Calculated properties

[HSE06] Sc2(CN2)3 [R-3c]: volume = 13.6 Å³/atom
[r2SCAN] Na2O6SnTe [P21/c]: volume = 11.4 Å³/atom [measured: volume 11.35 Å³/atom (diffraction)]
[HSE06+D3] ZnC4O4N6H10Cl2 [P21/c]: volume = 10.2 Å³/atom [measured: volume 10.23 Å³/atom (diffraction)]
[r²SCAN+U] O4VW [Pbcn]: volume = 10.6 Å³/atom
[optB86b-vdW] AsSSi [Pnna]: volume = 22.9 Å³/atom
[r2SCAN] johachidolite (AlB3CaO7): volume = 8.5 Å³/atom [measured: volume 8.51 Å³/atom (diffraction)]
[HSEsol] Cu2ZnSnS4 [I-4]: volume = 19.5 Å³/atom [measured: volume 20.02 Å³/atom (293 K, diffraction)]
[HSEsol] Ga8HgO48Se16Sr3 [P1]: volume = 13.2 Å³/atom
[r²SCAN+rVV10] Li5Hg2Sn [I4/mmm]: volume = 17.6 Å³/atom
[r2SCAN] C6Ti5V [C2/m]: volume = 9.9 Å³/atom
[r²SCANh] Ca8HfTi15O40 [Cm]: volume = 12.8 Å³/atom
[r²SCAN+U] Mg24Ni7O32Pd [Pm-3m]: volume = 9.3 Å³/atom
[r2SCAN] Eu3NbO6 [P21/c]: volume = 14.3 Å³/atom
[r2SCAN] B5H2K3O13P [P2/c]: volume = 12.4 Å³/atom
[optB86b-vdW] Bi2O2Se [I4/mmm]: volume = 18.7 Å³/atom [measured: volume 18.49 Å³/atom (diffraction)]
[optB86b-vdW] stannous telluride [Pnma]: volume = 31.8 Å³/atom [measured: SnTe (Fm-3m): volume 31.55 Å³/atom (diffraction)]